rVV10 gives the (100) face of FeCuAl (P4/nmm, tetragonal) (7.3 Å film) (remark: doubtful: it includes the strain energy of another functional's geometry) a surface energy of 2.11 J m⁻². TM predicts that a substitutional Ir impurity at the Si site (site 5 of 5) in silicon carbide (P3m1, trigonal) (1 in 20) has a theoretical energy separation between the highest filled and lowest empty states of 0.000 eV. HISS gives the (11-20) face of BaSr<sub>2</sub>Ca<sub>4</sub> (P3m1, trigonal) (10.0 Å film) a DOS within ~0.2 eV of E<sub>F</sub> of 1.074 states/eV per atom. PBEsol gives the (010) face of orthorhombic MnNiGe (3.6 Å film) a surface energy of 1.92 J m⁻². HISS+SOC predicts that the (100) face of K<sub>2</sub>NaSbO<sub>4</sub> (I-4, tetragonal) (9.2 Å film) has a valence band maximum below the vacuum level of 7.88 eV. PET-OMat-S (machine-learned potential) predicts that LaFeGe<sub>3</sub> (I4mm, tetragonal) has an average volume per atom of 19.1 Å^3/atom. In the lab, it shows a volume of 19.01 Å³/atom (295 K, diffraction). HSE06 predicts that a (110)-oriented film of vanadium dioxide (about 13 Å thick, with Se for the outermost O) has a magnetic moment of 0.38 μ_B/atom. MACE-MPA-0 (machine-learned potential) gives MgPt<sub>4</sub>Pd<sub>4</sub> (I4/mmm, tetragonal) a Hill-averaged shear modulus G<sub>H</sub> of 61.82 GPa, an E<sub>VRH</sub> of 166.1 GPa, a single-crystal elastic constant C11 of 265.1 GPa, a single-crystal elastic constant C12 of 107.6 GPa, a single-crystal elastic constant C13 of 156.0 GPa and a single-crystal elastic constant C33 of 221.7 GPa. LDA gives a neutral Cd vacancy (site 4 of 4) in Cd4SnS3Te2 (Cm) (30-atom cell) a DOS within ~0.4 eV of E<sub>F</sub> of 0.247 states/eV per atom. PET-MAD-S 1.6 (machine-learned potential) gives Y<sub>2</sub>PdGe<sub>2</sub> (P4/mbm, tetragonal) a ΔE<sub>f</sub> of -0.99 eV/atom. PBEsol gives LaScTiIr<sub>2</sub> (I-4m2, tetragonal) a DOS within ~0.2 eV of E<sub>F</sub> of 0.929 states/eV per atom, a Hill-averaged shear modulus G<sub>H</sub> of 16.75 GPa, an E<sub>VRH</sub> of 48.17 GPa, a single-crystal elastic constant C11 of 148.7 GPa, a single-crystal elastic constant C12 of 124.8 GPa and a single-crystal elastic constant C13 of 108.9 GPa. r2SCAN predicts that Zn2SiGeP3Sb (P1) has an average volume per atom of 21.3 Å^3/atom. PBEsol gives the neutral B vacancy in ScAl<sub>2</sub>B<sub>6</sub> (P6/mmm, hexagonal) (54-atom cell, from the pure elements) an E<sub>form</sub> of 2.59 eV. r2SCAN gives the (101) face of MoPt (P4/mmm, tetragonal) (6.8 Å film) a nearest-neighbor distance averaged over all atoms of 2.706 Å, a height difference between the highest and lowest nuclei in the film of 4.444 Å and a minimum distance between any two atoms of 2.706 Å. PBEsol gives the (100) face of Li<sub>2</sub>EuGeS<sub>4</sub> (I-42m, tetragonal) (6.5 Å film) a magnetic moment of 0.88 μ_B/atom. PBEsol gives the (11-20) face of Co<sub>4</sub>PtNi<sub>3</sub> (R3m, rhombohedral) (6.3 Å film) a surface energy of 2.50 J m⁻².